Computed values

WTaS3Se (P3m1), neutral Cu interstitial, 36-atom cell by r2SCAN+D3(BJ) => D(E) averaged from about 0.4 eV below to about 0.4 eV above EF 0.412 states/eV per atom
L12 AgAu3 (Pm-3m), Pd substituting for Ag, 1 in 8 by PBEsol => substitution energy E_sub -0.13 eV
ordered Na0.5K0.5Cl (R-3m), (11-20) surface, 6.4 Å slab by PBE => electron affinity 1.72 eV
SiC (I-4m2), Bi substituting for Si, under +0.5% of biaxial strain in the (001) plane, 1 in 16 by PBE (remark: doubtful) => substitution energy E_sub 5.86 eV
Cd2PI (R3m) by PET-MAD-S 1.6 (machine-learned potential) => volume 31.7 Å3/atom
3R-WS2 (R3m), sheet, 4 layers by PBE+D3(BJ) => mh* (harmonic average over directions) 0.643 m₀
Hf4ZrC4N (Imm2) by PET-MAD-S 1.6 (machine-learned potential) => transverse sound velocity vt of the polycrystalline aggregate 3.834 km s⁻¹, elastic-constant Debye temperature TD 543.1 K
KRb5F6 (C2/m) by PBEsol => calculated bandgap energy 5.69 eV
TiSn2S6 (P-3m1), neutral Ti vacancy, 36-atom cell by PBE+D3(BJ) (remark: doubtful: the moment doesn't fit the electron count, so bands are partly filled on this k-mesh) => net μ_spin per cell 0.638 Bohr magnetons, maximum atom-resolved spin moment 0.089 Bohr magnetons
Ba2O4Sn, slab model of the (001) surface, thickness ≈ 13 Å, Pb substituted for the outermost Ba by WC => calculated direct band gap 2.778 eV
MoTa, slab model of the (100) surface, thickness ≈ 10 Å, W substituted for the outermost Ta by PBE => D(E) averaged from about 0.2 eV below to about 0.2 eV above EF 1.413 states/eV per atom
orthorhombic PdSi, (010) surface, 3.5 Å slab by PBEsol => work function φ 4.67 eV
bcc In, (110) surface, 5.4 Å slab by LDA (VWN) (remark: doubtful) => D(E) averaged from about 0.2 eV below to about 0.2 eV above EF 0.706 states/eV per atom
HfZrS4 (P-3m1), neutral Hf vacancy, under +1.5% of biaxial strain in the (0001) plane, 24-atom cell by HSE03 => calculated widest DOS gap near the Fermi level EF 1.424 eV, calculated electronic gap between occupied and empty levels 1.424 eV
Cr, slab model of the (111) surface, thickness ≈ 7 Å, V substituted for the outermost Cr by LDA => D(E) averaged from about 0.2 eV below to about 0.2 eV above EF 1.070 states/eV per atom
ordered Sn0.5Ge0.5O2 (P2_1/c) by MACE-MPA-0 (machine-learned potential) => volume 10.2 Å3/atom
bridgmanite (MgSiO3) (Pnma), neutral Mg vacancy, 40-atom cell by LDA => average outward breathing displacement of the defect's nearest neighbours 0.071 Å, largest atomic shift in the host crystal 0.123 Å
α-F3Ga, neutral interstitial Cu atom, 32-atom cell, Ga-rich growth conditions by r²SCAN (remark: doubtful: it includes the strain energy of another functional's geometry) => formation energy 3.55 eV
Cs3Rb3O2Br2 (Fmmm) by PBE => volume 37.8 Å3/atom
β-ClNZr, Cl-site Se, 1/8 substitution by PBE+D3(BJ) => cell length a 3.602 Å, cell length c 27.71 Å, avg. dopant–NN distance (6 neighbors) 2.999 Å, relative variation of the volume per atom 0.699 %
As2LaRu2 (I4/mmm) by PBEsol => calculated bandgap energy 0.00 eV [measured: band gap = 0 eV (a metal, no gap)]
Al5PAs4 (R3m) by PBE => volume 23.0 Å3/atom
Pt2Sn3 (P6_3/mmc), (0001) surface, 19.5 Å slab by LDA => D(E) averaged from about 0.2 eV below to about 0.2 eV above EF 0.403 states/eV per atom
CuPt-ordered Ga2PAs (R3m), (11-20) surface, 5.8 Å film by PBE (remark: doubtful: it includes the strain energy of another functional's geometry) => surface energy γ 0.66 J/m²